DFT results

SevenNet-0+D3(BJ) (machine-learned potential) run on cesium hexafluoroniobate (CsNbF6) in R-3, rhombohedral finished: V/N = 18.4 Å³/atom; vs expt.: volume = 18.22 Å³/atom (diffraction)